Simulation summary

| crystal | functional | m_spin(Mn) [μB] | expt. |
|---|---|---|---|
| L21 Cu2MnAl | DFT-PBEsol | 3.24 | ordered moment = 3.7 μB (for Mn, 77 K, neutron diffraction) |